Calculations on W3MoO12 [P4/mmm] (-1% uniaxial strain along [001]) with PBEsol yield a unit cell dimension a of 7.613 Å, a c-axis lattice parameter of 3.766 Å, a crystallographic density Dx of 6.387 g/cc, an average nearest-neighbour interatomic distance of 1.892 Å, a shortest O nearest-neighbour distance of 1.883 Å and a d_max from O to its first coordination shell of 1.908 Å.
With PBE, we obtain for Nb₆PtPd [P4/mmm] (-1% (110) biaxial strain) a unit cell dimension a of 4.496 Å, a c-axis lattice parameter of 6.784 Å, a crystallographic density Dx of 10.40 g/cc, an average nearest-neighbour interatomic distance of 2.816 Å, a shortest Nb nearest-neighbour distance of 2.816 Å and a d_max from Nb to its first coordination shell of 3.394 Å.
Calculations on CuTlSe₂ [I-42d] (-0.75% (001) biaxial strain) with PBEsol yield a unit cell dimension a of 5.798 Å, a c-axis lattice parameter of 11.90 Å, a crystallographic density Dx of 7.072 g/cc, an average nearest-neighbour interatomic distance of 2.465 Å, a shortest Tl nearest-neighbour distance of 2.698 Å and a d_max from Tl to its first coordination shell of 2.698 Å. In experiments on unstrained CuTlSe2 (chalcopyrite, I-42d), a = 5.832, c = 11.63 Å and the density is 7.11 g/cm³ (low-temperature form).
Calculations on Sn₃GeSi₂N₈ [Pm] (under 2 GPa pressure) with r2SCAN yield a unit cell dimension a of 8.067 Å, a unit-cell parameter b of 3.160 Å, a c-axis lattice parameter of 8.308 Å, a crystallographic density Dx of 5.333 g/cc, an average nearest-neighbour interatomic distance of 1.836 Å and a shortest Si nearest-neighbour distance of 1.714 Å.
With PBE, we obtain for wurtzite InN [P63mc] a unit cell dimension a of 3.583 Å, a c-axis lattice parameter of 5.791 Å, a crystallographic density Dx of 6.646 g/cc and an average nearest-neighbour interatomic distance of 2.184 Å. In experiments on InN (P63mc), a = 3.533, c = 5.693 Å (300 K) and the density is 6810 kg/m³ (wurtzite, 300 K).
Calculations on Mn₂P₂S₃Se₃ [Cm] with rev-vdW-DF2 yield a unit cell dimension a of 6.164 Å, a unit-cell parameter b of 10.69 Å, a c-axis lattice parameter of 6.878 Å, a crystallographic density Dx of 3.880 g/cc, an average nearest-neighbour interatomic distance of 2.203 Å and a conventional unit-cell parameter β of 107.5 degrees.
Calculations on SnSSe [Cm] with PBEsol yield a unit cell dimension a of 12.85 Å, a unit-cell parameter b of 7.490 Å, a c-axis lattice parameter of 7.482 Å, a crystallographic density Dx of 5.132 g/cc, an average nearest-neighbour interatomic distance of 2.621 Å and a conventional unit-cell parameter β of 124.3 degrees.
With PBE, we obtain for Na₂TaNbO₆ [R3] (+1.5% axial strain in the [0001] direction) a unit cell dimension a of 5.529 Å, a c-axis lattice parameter of 14.03 Å, a crystallographic density Dx of 5.577 g/cc, an average nearest-neighbour interatomic distance of 2.021 Å, a d_max from Na to its first coordination shell of 2.586 Å and a mean ε_trans of -0.336 %.
Calculations on ScGe₂SbTe₅ [P3m1] (+1.6% axial strain in the [1-100] direction) with rev-vdW-DF2 yield a unit cell dimension a of 4.261 Å, a c-axis lattice parameter of 16.99 Å, a crystallographic density Dx of 5.967 g/cc, an average nearest-neighbour interatomic distance of 2.920 Å, a shortest Sb nearest-neighbour distance of 2.963 Å and a d_max from Sb to its first coordination shell of 3.279 Å.
With PBE, we obtain for La₃Co₄In₂Sn₂ [Immm] a unit cell dimension a of 4.780 Å, a unit-cell parameter b of 7.001 Å and a c-axis lattice parameter of 14.82 Å.
Calculations on elpasolite K₂NaAlF₆ with PBEsol yield a unit cell dimension a of 8.121 Å, a crystallographic density Dx of 3.003 g/cc, an average nearest-neighbour interatomic distance of 2.073 Å, a shortest Na nearest-neighbour distance of 2.241 Å and a d_max from Na to its first coordination shell of 2.241 Å. In experiments on it, a = 8.122 Å (cubic elpasolite) and the density is 2.99 g/cm³ (elpasolite, measured specific gravity).
With PBEsol, we obtain for HInO₂ [Pmn2₁] (+1.5% axial strain in the [001] direction) a unit cell dimension a of 3.282 Å, a unit-cell parameter b of 4.529 Å, a c-axis lattice parameter of 5.374 Å, a crystallographic density Dx of 6.145 g/cc, an average nearest-neighbour interatomic distance of 1.433 Å and a shortest O nearest-neighbour distance of 1.083 Å. Experimentally, HInO2 (Pmn21) has a = 3.27, b = 4.56, c = 5.26 Å (diffraction, on the paper's own axes). Experimentally, unstrained HInO2 (Pmn21) has a density of 6.25 g/cm³ (X-ray density).